HSE06 predicts that monoclinic Al5 Ni1 (space group C2/m) has a calculated VBM–CBM gap of 0.00 eV.

SG4 predicts that tetragonal Ba2 Ir1 O4 (space group I4/mmm) has a calculated VBM–CBM gap of 0.00 eV. Experimentally, Ba2 Ir1 O4 (I4/mmm) has a band gap of 0.11 eV (film, 295 K, optical absorption edge).

LDA gives 10H-SiC (space group P3m1) (-0.5% biaxial strain in the (10-10) plane) a calculated VBM–CBM gap of 2.01 eV. Experimentally, unstrained SiC (α, P63mc) has a band gap of 3.03 eV (0 K, indirect).

WC gives GaAl3N4 (space group P-43m) (at 5 GPa) a calculated VBM–CBM gap of 3.37 eV. In experiments on Al0.75Ga0.25N (alloy, wurtzite, P63mc), the band gap is 5.25 eV (film, 300 K, deep-UV photoluminescence).